As measured, NiF2 (P42/mnm) has a volume of 11.12 Å³/atom (diffraction). According to PBEsol, rutile nickel fluoride (remark: not the ground state) has a mean atomic volume of 10.9 Å³ per atom.

At the PBE level, a 2D slab of GeBi$_2$Te$_4$ (+2% uniaxial strain along the shortest lattice vector) (remark: doubtful) shows an ionization energy of 4.65 eV.

At the PET-OMAD-S (machine-learned potential) level, PbZnTe2 (R3m) shows a lowest optical phonon frequency at Γ (imaginary shown as negative) of 20.59 1/cm.

According to PW91, Sr$_2$TiSnO$_6$ (Pmm2) (external pressure of 5 GPa) (remark: doubtful) has a directionally averaged hole effective mass (harmonic mean) of 1.091 mₑ.